crystal; space group; case; method; result; experimental value
SnGeSi₆; R3m, rhombohedral; -; LDA; volume per atom 21.5 A^3/atom; -
hcp Ag; P63/mmc; -; PBE; "density 10.03 g/cm^3; average nearest-neighbor distance 2.925 Å; lattice parameter a 2.925 Å; unit-cell edge length c 4.817 Å; average nearest-neighbor distance at the 12-coordinate Ag site 2.934 Å"; "a = 2.93, c = 4.79 Å (diffraction); Ag (cubic, Fm-3m): density = 10.49 g/cm³"
Cu₂CaO₂; I4₁/amd, tetragonal; -; PET-MAD-S 1.6+D3(BJ) (machine-learned potential); volume per atom 12.8 A^3/atom; -
Cu₁₀GdP₄; C2/m, monoclinic; -; PBE+U; "lattice parameter a 23.05 Å; lattice parameter b 3.822 Å; unit-cell edge length c 9.539 Å; lattice angle β of the conventional cell 94.40 degrees"; -
Cu2MnGaSe4; I-4; +0.5% uniaxial strain along [001]; PBEsol; total magnetic moment per atom 0.50 Bohr magnetons per atom; -
rock-salt NaBr; -; -0.75% (111) biaxial strain; HSE06; calculated minimum direct band gap 5.204 eV; unstrained NaBr (NaCl structure, Fm-3m): band gap = 7.5 eV (approximate value)
β-InSe; -; -; MACE-MPA-0+D3(BJ) (machine-learned potential); volume per atom 30.4 A^3/atom; -
otavite (CdCO3); R-3c; -; r2SCAN; calculated energy gap 3.47 eV; -
GeSiCSn; P4̄m2, tetragonal; -; PET-OMat-S (machine-learned potential); volume per atom 18.6 A^3/atom; -
InSc₂YN₄; I4̄m2, tetragonal; +1% (001) biaxial strain; PBE; "E(ε) − E(0) 2.456 meV per atom; ⟨σ_∥⟩ (tension positive) 3.144 GPa"; -
InCu₂ScO₄; P3̄m1, trigonal; +2% (0001) biaxial strain; LDA; "E(ε) − E(0) 6.292 meV per atom; ⟨σ_∥⟩ (tension positive) 4.105 GPa"; -
PbK₄O₄; P1̄, triclinic; at a pressure of 1 GPa; r2SCAN; "lattice parameter a 6.541 Å; lattice parameter b 6.543 Å; unit-cell edge length c 9.783 Å; density 3.881 g/cm^3; average nearest-neighbor distance 2.330 Å; minimum distance from O to its nearest neighbors 2.073 Å"; PbK4O4 (P-1): a = 6.586, b = 6.584, c = 9.866 Å (diffraction, on the paper's own axes)